{"compound": "K2ZnMo2O8", "space_group": "#81", "method": "r2SCAN+rVV10", "bulk modulus [GPa]": 21}
{"compound": "Ga4SnSb3", "space_group": "I-42m", "method": "r2SCAN", "energy of formation [eV per atom]": -0.13}
{"compound": "AlRe3O12", "space_group": "#146", "system": "(01-12) surface plane", "method": "r2SCAN", "remark": "perhaps lowered by a distortion", "surface energy [J/m²]": 0.39}
{"compound": "MgCdSi2AsP3", "space_group": "#1", "method": "r2SCAN", "volume [Å³ per atom]": 21.6}
{"compound": "cubic BAs", "space_group": "#216", "system": "temperature: 300", "method": "Boltzmann equation in PBEsol", "mean lattice thermal conductivity at 300 K by the Boltzmann equation in PBEsol [W/(m K)]": 1245.94, "lattice thermal conductivity in its worst direction at 300 K by the Boltzmann equation in PBEsol [W/(m K)]": 1245.94, "ratio of the best direction's lattice thermal conductivity to the worst's at 300 K by the Boltzmann equation in PBEsol": 1.00, "mean width of the phonons, as a share of their frequency, at 300 K by the Boltzmann equation in PBEsol [%]": 0.03, "share of the lattice thermal conductivity that is tunnelling between modes at 300 K by the Boltzmann equation in PBEsol [%]": 0.05, "experimental value": "thermal conductivity = 1320 W/(m K) (295 K)"}
{"compound": "Ag3CdIn4", "space_group": "#166", "method": "r2SCAN+rVV10", "plasma frequency along a [eV]": 9.17, "plasma frequency along b [eV]": 9.17, "plasma frequency along c [eV]": 6.94, "highest plasma frequency of any direction [eV]": 9.17}
{"compound": "CuCd2InS4", "space_group": "#82", "method": "r2SCAN+rVV10", "shear modulus [GPa]": 21, "Young's modulus [GPa]": 56}
{"compound": "Pb7Bi4Te11Se2", "space_group": "#2", "system": "temperature: 600, bands: hse06, carriers: electrons, doping: 19", "method": "AMSET without the carriers' screening of phonons (r2SCAN's bands fitted to HSE06's, with spin-orbit coupling)", "share of polar phonons in the pure crystal's scattering of electrons at 600 K [%]": 90, "rate at which polar phonons scatter electrons in the pure crystal at 600 K [per ps]": 92.4, "Seebeck coefficient with 10¹⁹ electrons per cm³ at 600 K by AMSET [μV/K]": -304}
{"compound": "EuTa2O6", "space_group": "#62", "system": "temperature: 300", "method": "HSE06", "remark": "without scattering by spins", "lattice thermal conductivity in its best direction at 300 K by the Boltzmann equation in HSE06 [W/(m K)]": 8.24, "mean lattice thermal conductivity with one isotope of each element at 300 K by the Boltzmann equation in HSE06 [W/(m K)]": 5.07, "lattice thermal conductivity along a at 300 K by the Boltzmann equation in HSE06 [W/(m K)]": 3.29, "lattice thermal conductivity along b at 300 K by the Boltzmann equation in HSE06 [W/(m K)]": 8.24, "lattice thermal conductivity along c at 300 K by the Boltzmann equation in HSE06 [W/(m K)]": 3.40}
{"compound": "galena (PbS)", "space_group": "Fm-3m", "method": "HSE06", "theoretical least direct gap [eV]": 0.87, "experimental value": "smallest direct gap = 0.41 eV (rocksalt, 300 K)"}
{"compound": "Mo2MnFeB3", "space_group": "#63", "system": "double counting: fixed, bands: r2scan, kelvin: 600", "method": "r2SCAN+DMFT at 600 K with a fixed double counting", "resistivity's change with a tenth of the assumed scattering rate [%]": 46}
{"compound": "CuAmO2", "space_group": "P63/mmc", "method": "r2SCAN+U", "shear modulus [GPa]": 28, "Young's modulus [GPa]": 78}